Calculated properties

## Cs3La3Si2I4 (Cc)
r2SCAN results
formation energy: -1.1 eV/atom

## In2ScAlN4 (R3m), +1% biaxial strain in the (0001) plane
SevenNet-0 (machine-learned potential) results
energy relative to the unstrained cell: 2.583 meV/atom
mean in-plane stress, positive in tension: 3.539 GPa

## Pb3SnTi2O9 (No. 123)
r2SCAN results
computed smallest direct gap: 2.093 eV

## CaPbHf2O6 (No. 38)
mBJ results
remark: doubtful
electron effective mass: 1.37 m_e

## WSi2 (No. 191)
MACE-MPA-0 (machine-learned potential) results
formation energy: 0.3 eV/atom
experiment: WSi2 (I4/mmm): formation enthalpy = -22.168 kcal/mol (298 K)

## Au3Ga3Sb2 (No. 25)
PET-OMAD-S (machine-learned potential) results
volume: 22 Å³/atom

## Pt10Tl2AsP (No. 47)
PET-OMAD-S (machine-learned potential) results
lowest optical phonon at the zone centre (negative if imaginary): 52.65 cm⁻¹

## ScCrFeCoO6 (R3), +1.5% shear strain between [1-100] and [0001]
MACE-MPA-0 (machine-learned potential) results
energy relative to the unstrained cell: 0.634 meV/atom
shear stress: 1.283 GPa

## LaLuAl2O6 (No. 164), ε_biax = +2.25% in the (11-20) plane, all other strains zero
HSE06@PBE results
computed smallest direct gap: 5.196 eV

## MoSiC2 (No. 186), ε_biax = +2% in the (0001) plane, all other strains zero
PBEsol results
remark: doubtful
density of states within about 0.2 eV of the Fermi level: 0.346 states/eV per atom

## MoSn2S3Se3 (P3m1)
rev-vdW-DF2 results
remark: doubtful
density of states within about 0.2 eV of the Fermi level: 0.210 states/eV per atom

## CoCuSi2 (No. 31)
PBE results
density of states within about 0.2 eV of the Fermi level: 0.357 states/eV per atom

## Fe5B2P (No. 140)
LAK results
magnetic moment: 1.4 μB/atom
experiment: saturation moment per atom = 1 μB (tetragonal Cr5B3 type, ceramic, 5 K, SQUID magnetometry)

## BaPbRu2O6 (No. 44)
AM05 results
volume: 13 Å³/atom

## YPt2SnP (No. 129)
PBEsol results
formation energy: -0.9 eV/atom

## hcp Hf (No. 194)
PBEsol results
remark: without LO-TO splitting
highest zone-center phonon: 106 cm-1

## W2Se3Te, freestanding sheet, uniaxially strained in-plane by -3%, normal to a shortest lattice vector
HSE06@PBE results
computed band gap: 1.9 eV

## InGaAlP3 (No. 156), applied [1-100]–[0001] shear of +1.2%
GW (G0W0 from LDA) results
computed band gap: 1.6 eV

## Ga4PAs3 (No. 38), ε_biax = +3% in the (001) plane, all other strains zero
PBEsol results
energy relative to the unstrained cell: 19.21 meV/atom
mean in-plane stress, positive in tension: 4.365 GPa

## Mg6CdZnO8 (Cmmm)
LDA results
lowest optical phonon at the zone centre (negative if imaginary): 121.1 cm⁻¹
mean electronic relative permittivity: 3.717
long-wavelength refractive index (mean over directions): 1.928

## CaCuO2 (No. 123)
r2SCAN results
density of states at the Fermi level: 0.171 states/eV per atom
mean Fermi velocity: 6.858 10⁵ m/s

## Li2NbBiO6 (No. 146)
PBEsol results
volume: 13 Å³/atom

## Sb4S3Se3 (Pm), -1.2% biaxial strain in the (001) plane
PBE+D3(BJ) results
computed smallest direct gap: 0.904 eV
experiment: Sb4S3Se3 (alloy, Pnma): band gap = 1.33 eV (nanostructure, optical absorption)

## Ti4NbN5 (No. 87)
r2SCAN results
computed band gap: 0.0 eV